{"compound": "TiCoCu2", "space_group": "Pmmm", "method": "GGA-PBE", "volume per atom [Å3/atom]": 12.5}
{"compound": "anatase-type SnO2", "space_group": "I4_1/amd", "method": "SevenNet-0 (machine-learned potential)", "volume per atom [Å3/atom]": 14.2, "measured": "SnO2 (P42/mnm): volume 11.91 Å³/atom (diffraction)"}
{"compound": "hexagonal SnSeTe", "space_group": "P6_3mc", "method": "rev-vdW-DF2", "volume per atom [Å3/atom]": 28.2}
{"compound": "α-quartz GeO2", "space_group": "P3221", "method": "PET-OMAD-S+D3(BJ) (machine-learned potential)", "volume per atom [Å3/atom]": 13.1, "measured": "volume 13.54 Å³/atom (298 K, diffraction)"}
{"compound": "A15 Ta3Si", "method": "r²SCAN", "volume per atom [Å3/atom]": 16.6}
{"compound": "monoclinic LiYO2", "system": "under biaxial strain of -2.4% in the (001) plane", "method": "GGA-PBE", "volume per atom [Å3/atom]": 12.8, "measured": "unstrained LiYO2 (P21/c): volume 12.87 Å³/atom (diffraction)"}
{"compound": "tetragonal PtTe", "space_group": "P4_2/mmc", "method": "MACE-MPA-0 (machine-learned potential)", "volume per atom [Å3/atom]": 27.2, "measured": "PtTe (P63/mmc): volume 19.93 Å³/atom (diffraction)"}
{"compound": "trigonal ordered CuIn0.25Ga0.75O2", "space_group": "P-3m1", "system": "under biaxial strain of +1.5% in the (0001) plane", "method": "SevenNet-l3i5 (machine-learned potential)", "volume per atom [Å3/atom]": 12.3}
{"compound": "trigonal ordered InP0.5As0.5", "space_group": "P3m1", "method": "GGA-PBE", "volume per atom [Å3/atom]": 28.0}
{"compound": "trigonal ordered AlP0.5As0.5", "space_group": "P3m1", "method": "GGA-PBE", "volume per atom [Å3/atom]": 22.2}
{"compound": "cubic EuZnAs", "space_group": "P2_13", "method": "PBE+U", "volume per atom [Å3/atom]": 25.7}
{"compound": "TiGe3O8", "space_group": "C2/m", "method": "rigid-ion Morse (force field)", "volume per atom [Å3/atom]": 9.7}
{"compound": "tetragonal ordered ZnSe0.5Te0.5", "space_group": "P-4m2", "method": "Stillinger-Weber (force field)", "volume per atom [Å3/atom]": 25.6}
{"compound": "trigonal YScInN3", "space_group": "P-3m1", "system": "P-3m1 ordered phase, 0% dissimilar pairs", "method": "PET-OMat-S (machine-learned potential)", "volume per atom [Å3/atom]": 13.1}
{"compound": "trigonal ordered In0.5Al0.5N", "space_group": "P3m1", "method": "PW91", "volume per atom [Å3/atom]": 13.5}
{"compound": "rhombohedral Sb", "system": "under biaxial strain of -1.2% in the (0001) plane", "method": "LDA", "volume per atom [Å3/atom]": 28.9, "measured": "unstrained Sb (R-3m): volume 29.99 Å³/atom (78 K, diffraction)"}
{"compound": "orthorhombic Ti6BC3", "space_group": "Amm2", "method": "GGA-PBEsol", "volume per atom [Å3/atom]": 10.6}
{"compound": "orthorhombic CoPtPdNi", "space_group": "Cmmm", "method": "GGA-PBE", "volume per atom [Å3/atom]": 13.4}
{"compound": "corundum-type Ga2O3", "method": "GGA-PBE", "volume per atom [Å3/atom]": 10.1, "measured": "Ga2O3 (C2/m): volume 10.44 Å³/atom (273 K, diffraction)"}
{"compound": "Ag2Nb8O21", "space_group": "C2/m", "method": "SevenNet-l3i5 (machine-learned potential)", "volume per atom [Å3/atom]": 11.9}
{"compound": "trigonal Ni3AuInBi", "space_group": "P3m1", "method": "GGA-PBEsol", "volume per atom [Å3/atom]": 15.3}
{"compound": "rhombohedral PbLa2TiO6", "space_group": "R32", "system": "pressure: 6 GPa", "method": "r²SCAN", "volume per atom [Å3/atom]": 16.1}
{"compound": "hexagonal Ba3BPO3", "space_group": "P6_3/mmc", "system": "under biaxial strain of -1% in the (0001) plane", "method": "PET-MAD-S 1.6+D3(BJ) (machine-learned potential)", "volume per atom [Å3/atom]": 21.8, "measured": "unstrained Ba3BPO3 (P63/mmc): volume 22.13 Å³/atom (diffraction)"}
{"compound": "monoclinic ordered Zr0.5Ti0.5Si0.5Ge0.5", "space_group": "Pm", "system": "under biaxial strain of +1.5% in the (001) plane", "method": "PET-OMAD-S (machine-learned potential)", "volume per atom [Å3/atom]": 16.8}
{"compound": "GaAlSb2", "space_group": "P-4m2", "method": "r²SCAN", "volume per atom [Å3/atom]": 29.2}
{"compound": "tetragonal ordered AgInI0.5Cl0.5Br", "space_group": "P4mm", "method": "LDA", "volume per atom [Å3/atom]": 30.9}
{"compound": "hexagonal W2MoReS8", "space_group": "P-6m2", "system": "pressure: 0.5 GPa", "method": "rev-vdW-DF2", "volume per atom [Å3/atom]": 17.7}
{"compound": "Fe2Co4PbSi", "space_group": "R-3m", "system": "-1% biaxial strain in the (0001) plane", "method": "PET-OMat-S (machine-learned potential)", "volume per atom [Å3/atom]": 12.6}
{"compound": "orthorhombic Ba3ZrTi2O9", "space_group": "Amm2", "method": "GGA-PBEsol", "volume per atom [Å3/atom]": 13.2}
{"compound": "osbornite (TiN)", "system": "under biaxial strain of +2% in the (001) plane", "method": "GFN1-xTB (tight binding)", "volume per atom [Å3/atom]": 9.4, "measured": "unstrained TiN (Fm-3m): volume 9.49 Å³/atom (diffraction)"}
{"compound": "cubic Ag2S", "space_group": "Pn-3m", "method": "WC", "volume per atom [Å3/atom]": 25.8, "measured": "Ag2S (P21/c): volume 18.93 Å³/atom (diffraction)"}
{"compound": "α-SnCN2H5I3", "space_group": "Amm2", "system": "uniaxial [010] strain of +3%", "method": "r²SCAN", "volume per atom [Å3/atom]": 21.7, "measured": "unstrained SnCN2H5I3 (Amm2): volume 21.13 Å³/atom (340 K, diffraction)"}